Calculated properties

Zn₃SSe₂ [Cm, No. 8], neutral S-on-Se antisite (site 3 of 4), 36-atom supercell | HSE06 | calculated widest gap near the Fermi level: 2.523 eV | calculated gap between filled and empty levels: 2.523 eV
Ag₂TlAlS₄ [I4̄, No. 82], substitutional Ge on the Al site, 1/4 substitution | r2SCAN | calculated widest gap near the Fermi level: 0.572 eV
In₄AlP₃As₂ [Imm2, No. 44], neutral Al-on-As antisite, 30-atom supercell | TASK | calculated widest gap near the Fermi level: 0.954 eV | calculated gap between filled and empty levels: 0.000 eV
Zn₆S₅Se [C2, No. 5], neutral Se-on-S antisite (site 1 of 3), 36-atom supercell | HSE06 | calculated widest gap near the Fermi level: 3.044 eV | calculated gap between filled and empty levels: 3.044 eV
Ga3PAs2 [Pm], neutral As vacancy (site 1 of 4), 24-atom cell | HSE06 | calculated widest gap near the Fermi level: 0.343 eV | calculated gap between filled and empty levels: 0.000 eV
CdP₂ [Pna2₁, No. 33], substitutional Zn on the Cd site, 1/8 substitution | HSEsol | calculated widest gap near the Fermi level: 1.996 eV | calculated gap between filled and empty levels: 1.996 eV [expt.: undoped CdP2 (P43212): band gap = 2.02 eV (single crystal, 293 K)]
Cd₃Zn₃S₄Se₂ [P4̄m2, No. 115] | r2SCAN | calculated widest gap near the Fermi level: 1.634 eV | calculated gap between filled and empty levels: 1.634 eV
InSiTe₃ [P3̄1m, No. 162] | HSE06+SOC | calculated widest gap near the Fermi level: 0.883 eV | calculated gap between filled and empty levels: 0.883 eV